Within DFT-PBE, Pt (space group Im-3m) is found to have a mean density of states in a window of roughly ±0.2 eV centred on EF of 1.020 states/eV per atom, a mean Fermi velocity ⟨vF⟩ of 6.493 10⁵ m/s and a ΔE vs. FCC of 97.88 meV atom⁻¹.

Within DFT-PBEsol, Cr2VTe4 (space group No. 12) is found to have a length of lattice vector a of 13.50 Å, a lattice constant b of 3.896 Å, a lattice constant c of 6.836 Å, a ρ of 7.066 g/cm³, an average nearest-neighbor distance of 2.685 Å and a β (conventional cell) of 119.6 degrees.

Within LDA+U, CuBiBr2I2 (space group P2/m) is found to have an average electron effective mass of 0.42 m₀.

LaYTaNbO8 (space group P2) (-0.75% biaxial strain in the (001) plane) was studied in DFT-PBEsol, where its distance from lanthanum to the furthest atom in its first coordination sphere equals 2.549 Å and its strain perpendicular to the (001) plane equals 0.589 %.

Within PET-OMAD-S (machine-learned potential), RbSn2PCl6 (space group P4/mmm) is found to have an enthalpy of formation of -0.60 eV atom⁻¹.

In the lab, unstrained BaTiO3 (P4mm) shows a smallest direct gap of 3.05 eV (298 K, optical absorption). Within GW (G0W0 from LDA), tetragonal perovskite barium titanate (ε_[001] = -4.5%, uniaxial) is found to have a calculated minimum direct band gap of 3.614 eV.

Within DFT-PBE, PdNiZn2 (space group No. 47) ([100], [001] shear strain component = +2.4%) (remark: without LO-TO splitting) is found to have a highest phonon wavenumber at q = 0 (without LO–TO splitting) of 221 cm-1.

In the lab, unstrained ZnTe (cubic, F-43m) shows a band gap of 2.25 eV (300 K). zinc telluride (+1.2% isotropic strain within the (001) plane) was studied in GW (G0W0 from PBEsol), where its calculated minimum direct band gap equals 1.781 eV.

Cs4RhCuC4 (space group No. 164) was studied in vdW-DF (remark: doubtful), where its directional harmonic mean hole mass ⟨1/mh*⟩⁻¹ equals 0.921 m₀.

Ti3CrMo2N6 (space group P-6) (+1.5% biaxial strain in the (0001) plane, other dimensions held) was studied in DFT-PBEsol, where its mean density of states in a window of roughly ±0.4 eV centred on EF equals 0.321 states/eV per atom, its DOS spin polarization near EF equals 23.72 %, its largest on-site spin moment equals 0.614 μB, its E_strained − E_unstrained equals 9.142 meV atom⁻¹ and its average in-plane stress (tensile positive) equals 9.813 GPa.

Within DFT-PBEsol, MnCo3 (space group No. 187) (remark: doubtful) is found to have a volume of 10.1 Å³/atom.

Within DFT-PBE, CoNiGeSi (space group No. 11) is found to have a length of lattice vector a of 5.183 Å, a lattice constant b of 3.346 Å, a lattice constant c of 5.925 Å, a ρ of 7.057 g/cm³, an average nearest-neighbor distance of 2.308 Å and a β (conventional cell) of 90.47 degrees.

Sc2S2Se (space group No. 164) was studied in DFT (LDA), where its directional harmonic mean hole mass ⟨1/mh*⟩⁻¹ equals 1.180 m₀.

SnGe2N4 (space group Imma) (-1% biaxial strain in the (001) plane) was studied in DFT-PBE, where its calculated minimum direct band gap equals 0.958 eV.

Within DFT-r2SCAN, an atomically thin sheet of SnPbF8 is found to have an E_vac − E_CBM of 7.93 eV.

In the lab, LaCo5 (P6/mmm) at ambient pressure shows a volume of 14.96 Å³/atom (diffraction). CaCu5-type LaCo5 (space group No. 191) (P = 12 GPa) was studied in DFT-PBE, where its volume equals 13.5 Å³/atom.